PBEsol gives InBN<sub>2</sub> (space group P-4m2, tetragonal) (remark: without LO-TO splitting) a highest-frequency Γ mode without LO–TO splitting of 880 cm⁻¹. PBEsol predicts that cubic LuH<sub>2</sub> (remark: without LO-TO splitting) has a highest-frequency Γ mode without LO–TO splitting of 1206 cm⁻¹. Measurements on LuH2 (Fm-3m) find a highest zone-centre phonon of 1200 cm⁻¹ (powder, Raman spectroscopy). PET-OMAD-S (machine-learned potential) gives 2H-CuGaO<sub>2</sub> (remark: without LO-TO splitting) a highest-frequency Γ mode without LO–TO splitting of 744 cm⁻¹. Experiment gives CuGaO2 (rhombohedral delafossite, R-3m) a highest zone-centre phonon of 729 cm⁻¹ (Raman spectroscopy). r2SCAN predicts that ordered Ta<sub>0.5</sub>Nb<sub>0.5</sub> (space group Pm-3m, cubic) (remark: without LO-TO splitting) has a highest-frequency Γ mode without LO–TO splitting of 193 cm⁻¹. PET-OMAD-S (machine-learned potential) predicts that L12 ScGa3 (space group Pm-3m) (remark: without LO-TO splitting) has a highest-frequency Γ mode without LO–TO splitting of 246 cm⁻¹. PBEsol gives Sr<sub>2</sub>YTaO<sub>6</sub> (space group I4/m, tetragonal) (remark: without LO-TO splitting) a highest-frequency Γ mode without LO–TO splitting of 816 cm⁻¹. PET-MAD-S 1.6 (machine-learned potential) gives ScInAlN3 (space group P3m1) (remark: without LO-TO splitting) a highest-frequency Γ mode without LO–TO splitting of 714 cm⁻¹. PBEsol predicts that cubic SrF<sub>2</sub> ((001) in-plane biaxial strain of -3.6%) (remark: without LO-TO splitting) has a highest-frequency Γ mode without LO–TO splitting of 319 cm⁻¹. Experiment gives unstrained SrF2 (fluorite, Fm-3m) a highest zone-centre phonon of 383 cm⁻¹ (300 K). PBEsol predicts that Ti<sub>2</sub>Ag (space group I4/mmm, tetragonal) (remark: without LO-TO splitting) has a highest-frequency Γ mode without LO–TO splitting of 297 cm⁻¹. PET-OMAD-S (machine-learned potential) gives AgAl<sub>3</sub> (space group R-3m, rhombohedral) (remark: without LO-TO splitting) a highest-frequency Γ mode without LO–TO splitting of 326 cm⁻¹. r2SCAN predicts that CsCl-type LiAg (space group Pm-3m, cubic) (remark: without LO-TO splitting) has a highest-frequency Γ mode without LO–TO splitting of 322 cm⁻¹. PBEsol predicts that CsCl-type MgLa (uniaxial strain ε = +2% along [001]) (remark: without LO-TO splitting) has a highest-frequency Γ mode without LO–TO splitting of 203 cm⁻¹. PBEsol gives SiS<sub>2</sub> (space group P4<sub>1</sub>2<sub>1</sub>2, tetragonal) (remark: without LO-TO splitting) a highest-frequency Γ mode without LO–TO splitting of 577 cm⁻¹. Experiment gives SiS2 (bulk chain structure of edge-sharing tetrahedra, Ibam) a highest zone-centre phonon of 630 cm⁻¹ (Raman). PBEsol gives BAlP<sub>2</sub> (space group P-4m2, tetragonal) (remark: without LO-TO splitting) a highest-frequency Γ mode without LO–TO splitting of 694 cm⁻¹. PET-MAD-S 1.6 (machine-learned potential) gives BaAlGeH (space group P3m1, trigonal) (at a pressure of 2 GPa) (remark: without LO-TO splitting) a highest-frequency Γ mode without LO–TO splitting of 1329 cm⁻¹. Experiment gives BaAlGeH (P3m1) at ambient pressure a highest zone-centre phonon of 1250 cm⁻¹ (powder, infrared and inelastic neutron scattering). SevenNet-l3i5 (machine-learned potential) gives HfTaC<sub>2</sub> (space group P-3m1, trigonal) (remark: without LO-TO splitting) a highest-frequency Γ mode without LO–TO splitting of 653 cm⁻¹. r2SCAN gives TlGaSe<sub>2</sub> (space group I4/mcm, tetragonal) (remark: without LO-TO splitting) a highest-frequency Γ mode without LO–TO splitting of 273 cm⁻¹. PBEsol gives matlockite-type BaFI (space group P4/nmm) (remark: without LO-TO splitting) a highest-frequency Γ mode without LO–TO splitting of 244 cm⁻¹. BLYP predicts that rock-salt LaP (space group Fm-3m, cubic) (at a pressure of 8 GPa) (remark: without LO-TO splitting) has a highest-frequency Γ mode without LO–TO splitting of 180 cm⁻¹. PBE gives wurtzite BN (at a pressure of 16 GPa) (remark: without LO-TO splitting) a highest-frequency Γ mode without LO–TO splitting of 1140 cm⁻¹. As measured, BN (hexagonal, P63/mmc) at ambient pressure has a highest zone-centre phonon of 1370 cm⁻¹ (Lorentz oscillator parameters from literature infrared data). PET-OMAD-S (machine-learned potential) predicts that Cu<sub>3</sub>Ni (space group P-6m2, hexagonal) (remark: without LO-TO splitting) has a highest-frequency Γ mode without LO–TO splitting of 278 cm⁻¹. PET-MAD-S 1.6 (machine-learned potential) gives VMoC (space group I-4m2) (remark: without LO-TO splitting) a highest-frequency Γ mode without LO–TO splitting of 795 cm⁻¹. PBEsol gives RbN2 (space group I4/mmm) (remark: without LO-TO splitting) a highest-frequency Γ mode without LO–TO splitting of 1913 cm⁻¹. SevenNet-0 (machine-learned potential) gives Hf<sub>2</sub>Pd (space group I4/mmm, tetragonal) ((001) in-plane biaxial strain of -1%) (remark: without LO-TO splitting) a highest-frequency Γ mode without LO–TO splitting of 154 cm⁻¹.